Compound & Space group & System & Method & Result & measured \\
\hline
ordered W0.5Mo0.5 & Pmm2, No. 25 & (0 1 0)-oriented surface, 15.6 Å film & PET-OMAD-S (machine-learned potential) & surface energy 3.25 J/m² & - \\
Ga1 Se1 & P63/mmc, No. 194 & (10-10)-oriented surface, 6.5 Å film & DFT-LDA & work function Φ 5.02 eV & Ga1 Se1 (P-6m2): work function 5.2 eV (ultraviolet photoemission in ultrahigh vacuum) \\